{"formula": "CdZn2STe2(010) slab", "sg": "Imm2", "case": "12.8 Å thick layer", "xc": "HISS+SOC", "theoretical smallest valence-to-conduction band gap at the same k-point [eV]": 2.094}
{"formula": "LaPdP", "sg": "P63/mmc", "case": "(11-20) surface, 8.5 Å film", "xc": "r²SCAN", "theoretical smallest valence-to-conduction band gap at the same k-point [eV]": 0.440}
{"formula": "4H-PbI2", "sg": "P63mc", "case": "sheet, 3 layers", "xc": "r²SCAN+rVV10", "theoretical smallest valence-to-conduction band gap at the same k-point [eV]": 2.731, "lab value": "PbI2 (P63mc): optical gap = 2.58 eV (nanostructure, 3 layers, 3 nm, 4 K, exciton photoluminescence peak wavelength)"}
{"formula": "Pb3SnSe4", "sg": "I4/mmm", "xc": "HSE06", "theoretical smallest valence-to-conduction band gap at the same k-point [eV]": 0.173}
{"formula": "In2HfO5(001) slab", "sg": "Cmcm", "case": "5.4 Å thick layer", "xc": "HISS+SOC", "theoretical smallest valence-to-conduction band gap at the same k-point [eV]": 3.727}
{"formula": "ordered BaSe0.5Te0.5", "sg": "R-3m", "xc": "vdW-DF3-opt2", "theoretical smallest valence-to-conduction band gap at the same k-point [eV]": 1.911}
{"formula": "KBiSTe(11-20) slab", "sg": "R3m", "case": "8.6 Å thick layer", "xc": "PBEsol", "theoretical smallest valence-to-conduction band gap at the same k-point [eV]": 1.581}
{"formula": "Cd4HgS4Te", "sg": "Cm", "case": "(010) surface, 6.3 Å film", "xc": "HSE06", "theoretical smallest valence-to-conduction band gap at the same k-point [eV]": 2.348}
{"formula": "HfSSe", "sg": "Cm", "xc": "HISS+SOC", "theoretical smallest valence-to-conduction band gap at the same k-point [eV]": 1.736}
{"formula": "Ca4BiTe2I(100) slab", "sg": "I4/mmm", "case": "12.7 Å thick layer", "xc": "HSE06", "theoretical smallest valence-to-conduction band gap at the same k-point [eV]": 1.922}
{"formula": "Sc2Ag2SnS6(010) slab", "sg": "C2/m", "case": "5.6 Å thick layer", "xc": "HSEsol", "theoretical smallest valence-to-conduction band gap at the same k-point [eV]": 2.033}
{"formula": "Cd4HgS4Se(010) slab", "sg": "Cm", "case": "8.3 Å thick layer", "xc": "r²SCAN+rVV10", "theoretical smallest valence-to-conduction band gap at the same k-point [eV]": 1.739}